formula  symmetry  expt.  theory  energy of formation [eV/atom]
ZnSc  Pnma  ZnSc (Pm-3m): formation enthalpy = -83 kJ/mol (298 K, high-temperature direct synthesis calorimetry)  DFT-r2SCAN  -0.4
Ta16Cu9O48  Fmmm  -  r2SCAN+U  -2.6